DFT results

B$_{2}$GaP$_{3}$ [P3m1, No. 156] | B3PW91 | calculated lowest direct band-gap energy E$_{dir}$ 2.507 eV
lead sesquioxide [P2$_{1}$/c, No. 14], +2% uniaxial strain along [100] | DFT (r2SCAN) (remark: without LO-TO splitting) | top zone-centre optical mode 566 1/cm
BaHfP2O8 [P-3m1], +1.5% biaxial strain in the (0001) plane | DFT-PBEsol (remark: without LO-TO splitting) | top zone-centre optical mode 1174 1/cm
Ba$_{2}$BrH$_{3}$ [P$\bar{3}$m1, No. 164] | SevenNet-0 (machine-learned potential) | volume 22.4 Å³ per atom; vs measured: volume 21.56 Å³/atom (diffraction)
InN [F-43m], at 7.5 GPa | DFT-PBEsol | volume 14.7 Å³ per atom; vs measured: InN (P63mc) at ambient pressure: volume 15.39 Å³/atom (diffraction)
Mg3Se2Te [Imm2] | hybrid DFT (HSE06) | a 4.331 Å | lattice parameter b 13.00 Å | lattice parameter c 6.106 Å | ρ 3.464 g/cm^3 | mean nearest-neighbour (NN) spacing 2.612 Å
RuNi2Al3 [P-3m1] | SevenNet-l3i5 (machine-learned potential) | G$_{VRH}$ 48.91 GPa | Young's modulus E in the Hill approximation 134.5 GPa | single-crystal elastic constant C11 255.6 GPa | single-crystal elastic constant C12 147.0 GPa | single-crystal elastic constant C13 136.3 GPa | single-crystal elastic constant C33 267.1 GPa
Be$_{3}$Se$_{4}$Zn [Amm2, No. 38] | PET-OMat-S (machine-learned potential) | lowest zone-centre optic mode frequency (negative when imaginary) 70.66 1/cm
Al$_{2}$Mo$_{3}$Nb$_{2}$Ta [C2, No. 5] | hybrid DFT (HSE06) | formation energy from the elements -0.26 eV/atom
L10 NiFe [P4/mmm], +3% uniaxial strain along [100], other dimensions held | optPBE-vdW (remark: without LO-TO splitting) | top zone-centre optical mode 266 1/cm
SnGeSi [P3m1], -1% biaxial strain in the (0001) plane | DFT (LDA) | calculated E$_{gap}$ 0.00 eV
4H-tin disulfide | B3LYP | calculated E$_{gap}$ 2.49 eV; vs measured: band gap 2.22 eV (4-layer polytype, optical absorption)
AgBaScSe$_{3}$ [Cmcm, No. 63] | r²SCAN+D3(BJ) | calculated lowest direct band-gap energy E$_{dir}$ 1.405 eV
Sc3AlN4 [I4/mmm], at 2.5 GPa | DFT (LDA) | calculated E$_{gap}$ 0.24 eV
Zr2MoC [P-6m2] | SevenNet-0 (machine-learned potential) | formation energy from the elements -0.31 eV/atom
Al$_{2}$AsIn$_{2}$N$_{3}$ [Pm, No. 6], -3% biaxial strain in the (001) plane, other dimensions held | SOGGA | density of electronic states g(E) within roughly 0.2 eV on either side of the Fermi level 0.136 states/eV per atom | total energy per atom referenced to zero strain 26.66 meV per atom | mean in-plane normal stress in the tension-positive convention -9.842 GPa